First-principles data

compound & symmetry & system & theory & remark & result & measured \\
\hline
TaNbN$_2$ & P$\bar{3}$m1 & S-for-N substitution (S$_{N}$), dopant: S, 12.5% & DFT-PBEsol & - & density of states within about 0.4 eV of the Fermi level 0.326 states/eV per atom & - \\
CaPdCd & Pnma & - & DFT-r2SCAN & - & lattice constant a 7.272 Å; lattice constant b 4.332 Å; lattice constant c 8.499 Å & - \\
SrHOI(11$\bar{2}$0) surface & P6$_3$mc & 6.3 Å thin film & HISS & - & ionization potential 6.84 eV & - \\
Sr$_4$Ca$_3$Au$_2$(010) surface & C2/m & 4.1 Å thin film & BEEF-vdW & doubtful & density of states within about 0.2 eV of the Fermi level 0.621 states/eV per atom & - \\
MnCo$_2$Ge & Fm$\bar{3}$m & - & DFT (LDA) & - & density of states within about 0.4 eV of the Fermi level 0.503 states/eV per atom; spin polarisation near the Fermi level 30.55 %; largest spin moment on one atom 2.859 μB & ordered moment 3.6 μB (L21, for Mn) \\
NaAlSe$_2$ & C2/m & neutral Se vacancy (V$_{Se}$) (4-fold site), 32-atom supercell & DFT-HSE06 & - & theoretical widest gap near the Fermi level 2.742 eV; theoretical gap between filled and empty levels 2.742 eV & - \\
distrontium cuprate (Sr$_2$CuO$_3$) & Immm & La-for-Sr substitution (La$_{Sr}$), 1 of 10 replaced & DFT-PBEsol & - & substitution energy -1.56 eV & - \\
fergusonite yttrium niobate & C2/c & - & DD-PBE0 & - & theoretical widest gap near the Fermi level 5.809 eV; theoretical gap between filled and empty levels 5.809 eV & band gap 4.1 eV (powder, absorption edge and luminescence excitation) \\
hexagonal YGaO3 & P63cm & S substituting for O (site 3 of 4), 1 in 18 & SevenNet-l3i5 (machine-learned potential) & - & substitution energy 3.34 eV & - \\
Fr$_5$HF$_4$ & I4/m & - & HISS & - & theoretical band gap 4.16 eV & - \\
Mg3CTe & Pm-3m & - & DFT-PBEsol & - & volume 17.7 Å³/atom & - \\
CrRh$_2$(0001) surface & P6$_3$/mmc & 19.1 Å thin film & DFT (LDA) & - & work function 4.92 eV & - \\